DFT results

crystal; symmetry; functional; remark; maximum zone-center phonon frequency (no LO-TO splitting) [cm^-1]; expt.
normal spinel magnesium aluminate; -; rev-vdW-DF2; without LO-TO splitting; 744; highest zone-centre phonon 768 cm⁻¹ (cubic spinel, single crystal, confocal Raman)
Ag2WO4 (silver tungstate); Pnn2; PBEsol, harmonic, on the crystal relaxed again in that; without LO-TO splitting; 864; Ag2WO4 (Fd-3m): highest zone-centre phonon 912 cm⁻¹ (powder, micro-Raman)
CsCl-type thallium bromide; -; LAK; without LO-TO splitting; 33; zone-centre TO phonon 43 cm⁻¹ (table mostly at 300 K)
PtSe2 (platinum diselenide); P-3m1; r2SCANh; without LO-TO splitting; 237; -
K3GdF6; P21/c; PBE+D3; without LO-TO splitting; 446; -
fluorite zirconia; -; vdW-DF3-opt2; without LO-TO splitting; 565; ZrO2 (monoclinic, P21/c): highest zone-centre phonon 753 cm⁻¹ (powder, Raman spectroscopy)
chalcopyrite CuGaS2; I-42d; r2SCAN, harmonic; without LO-TO splitting; 361; highest zone-centre phonon 372 cm⁻¹ (chalcopyrite, Raman spectroscopy)
HgTe (mercury telluride); F-43m; BLYP; without LO-TO splitting; 82; HgTe (zinc blende, F-43m): highest zone-centre phonon 116 cm⁻¹ (film, 1.5 K, resonant Raman scattering)